Computed values

CrFeTe2 (P-3m1, no. 164)
functional: SevenNet-l3i5 (machine-learned potential)
C44: 31.50 GPa

ordered LiGa0.5Al0.5O2 (C222_1, no. 20), Ti_Al, 12.5% Ti
functional: RPBE
maximum atom-resolved spin moment: 0.672 Bohr magnetons

Ge2NBr (Pmn2_1, no. 31)
functional: r2SCAN
remark: doubtful: it includes the strain energy of another functional's geometry
formation energy from the elements: -0.03 eV per atom

ordered Mg0.25Zn0.75O (P3m1, no. 156), Vac_Mg⁰, 32-atom cell
functional: HSE06
computed largest energy gap near the Fermi level: 1.860 eV
computed E_LUMO − E_HOMO: 0.355 eV
total spin magnetic moment of the cell: 2 Bohr magnetons
maximum atom-resolved spin moment: 0.469 Bohr magnetons
measured: Mg0.25Zn0.75O (alloy, wurtzite, P63mc): band gap = 3.8 eV (film, 300 K, optical absorption)

AgSe (F-43m, no. 216), Vac_Ag⁰, 32-atom cell, Ag-rich
functional: r2SCAN
remark: doubtful: it includes the strain energy of another functional's geometry
formation energy E_f: 0.76 eV

MgGeN2 (magnesium germanium nitride) (R-3m, no. 166)
functional: PBEsol
formation energy from the elements: -0.50 eV per atom

hcp copper(0001) surface, 8.2 Å film
functional: r2SCAN
workfunction: 4.84 eV
measured: Cu (Fm-3m): work function = 4.7 eV (approximate value, photoelectric)

HfSeTe (P3m1, no. 156), sheet, 2 layers
functional: PBE+D3(BJ)
average distance from each atom to its closest neighbor: 2.735 Å
thickness between the outermost atoms: 9.769 Å
mean spacing of neighbouring layers: 6.394 Å

RuNiSi4 (R-3m), (11-20) surface, 5.8 Å film
functional: PBEsol
average distance from each atom to its closest neighbor: 2.319 Å
film thickness t from the outermost nuclear positions: 3.969 Å
shortest interatomic distance d_min: 2.283 Å

TaWN2 (Pmm2)
functional: LDA (VWN)
average DOS within approximately ±0.4 eV of the Fermi level: 0.390 states/eV per atom

ordered W0.25Mo0.75SSe (P3m1, no. 156), P_Se (site 4 of 4), 8.33% P
functional: PBEsol
remark: doubtful
total spin magnetic moment of the cell: 0.010 Bohr magnetons
maximum atom-resolved spin moment: 0.002 Bohr magnetons

ordered In0.75Ga0.25Se0.5S0.5 (P3m1, no. 156), Vac_In⁰ (next to 1 In and 3 Se), 32-atom cell
functional: PBE+D3(BJ)
computed E_LUMO − E_HOMO: 0.000 eV

rocksalt calcium telluride
functional: PET-MAD-S 1.6 (machine-learned potential)
average volume per atom: 32.6 A^3/atom
measured: volume = 31.93 Å³/atom (diffraction)

CdInAlO4 (R3m, no. 160)
functional: RPBE
CBM effective mass: 0.22 m0

AlB2-type yttrium diboride(11-20) surface, 6.5 Å film
functional: PBEsol
average DOS within approximately ±0.2 eV of the Fermi level: 0.578 states/eV per atom

B2 VMn(110) surface, 8.0 Å film
functional: PBE
remark: doubtful
workfunction: 4.47 eV

ZrGeO4 (zirconium germanate) (Pmn2_1, no. 31)
functional: PBEsol
remark: doubtful
lattice constant b: 6.185 Å
c lattice constant: 9.101 Å

ordered Ge0.5Si0.5O2 (Pc, no. 7), Vac_O⁰ (site 4 of 4), 24-atom cell, from the pure elements
functional: SevenNet-0 (machine-learned potential)
formation energy E_f: 4.25 eV

cubic gallium arsenide(110) surface, 6.0 Å film
functional: PBEsol
surface energy σ: 0.73 J/m²
measured: surface energy = 0.86 J/m² (zinc-blende, (110) face)

ordered Cd0.75Hg0.25S0.5Se0.5 (Pmm2, no. 25), P_S (next to 2 Cd and 2 Hg), 1 in 8
functional: PET-OMAD-S (machine-learned potential)
ΔE_sub: 1.46 eV

Ti3GeS4Se4, sheet
functional: PBEsol
average DOS within approximately ±0.4 eV of the Fermi level: 0.237 states/eV per atom

ordered Sc0.6Ga0.4N (I4/mmm, no. 139)
functional: mBJ
direction-averaged hole mass mh (harmonic mean): 0.405 m0

LaYO3 (lanthanum yttrium oxide) (P3m1, no. 156), Vac_O⁰ (site 8 of 9), 45-atom cell, from the pure elements
functional: PBE
remark: doubtful: it includes the strain energy of another functional's geometry
formation energy E_f: 6.20 eV

Zn2CdGa2GeO8 (Cm, no. 8)
functional: PBE+D3(BJ)
computed bandgap energy: 0.63 eV